Simulation summary

crystal & space group & case & method & remark & computed band gap [eV] & experimental value \\
\hline
In$_{3}$PAsSb(010) surface & Cm, #8 & film 8.9 angstroms in thickness & hybrid DFT (HSE06) & - & 1.6 & - \\
ordered InSe$_{0.75}$S$_{0.25}$ & Pmn2$_{1}$, #31 & 2D form, number of layers: 1 & HSE06@PBE & - & 2.4 & - \\
CdCl2-type cobalt(II) chloride & - & - & hybrid DFT (HSE06) & doubtful: the differences between the cells may be largely numerical noise or rounding & 4.0 & optical gap = 3.35 eV (single crystal, charge-transfer absorption edge) \\
HgCdSb$_{2}$S$_{4}$Cl$_{2}$ & Pmn2$_{1}$, #31 & - & DFT (PBEsol) & - & 1.4 & - \\
orthorhombic barium chloride(001) surface & - & film 18.7 angstroms in thickness & DFT (r2SCAN) & - & 5.7 & - \\
ordered In$_{0.5}$Ga$_{0.5}$P & P3m1, #156 & - & DFT (r2SCAN) & - & 1.0 & In0.5Ga0.5P (phase not stated): band gap = 1.83 eV (p-type) \\
AlSc$_{2}$N$_{3}$(110) surface & I4/mmm, #139 & film 6.6 angstroms in thickness & DFT-LDA & - & 0.7 & - \\
scheelite-type calcium tungstate & - & - & DFT (PBEsol) & - & 3.9 & - \\
InLiF$_{4}$ & Cmmm, #65 & - & rev-vdW-DF2 & - & 4.2 & - \\
YPbPS & - & (110) film, about 12 Å thick (on the ordered crystal's own axes), with Bi for the outermost Y & hybrid DFT (HSE06) & - & 0.2 & - \\
Cr (chromium) & - & thin film exposing the (111) face, thickness ~11 Å, Mn replacing the outermost Cr atoms & rVV10 & - & 0.0 & - \\
monoclinic hafnia(010) surface & - & film 10.3 angstroms in thickness & DFT (r2SCAN) & - & 2.3 & bulk HfO2 (monoclinic, P21/c): band gap = 6.0 eV (approximate) \\
wurtzite cadmium sulphide & P6$_{3}$mc, #186 & - & hybrid DFT (HSE06) & - & 2.1 & band gap = 2.42 eV (bulk) \\
AlGa$_{2}$PAs$_{2}$(11-20) surface & P3m1, #156 & film 4.0 angstroms in thickness & HSE06@PBE & - & 2.5 & - \\
sinoite (disilicon dinitride oxide) & - & (010)-oriented surface, film 11.1 angstroms in thickness & DFT (PBE) & - & 3.0 & - \\
ZnP$_{2}$O$_{6}$ (zinc metaphosphate) & C2/c, #15 & (001)-oriented surface, film 7.1 angstroms in thickness & PBE0@PBE & - & 4.6 & - \\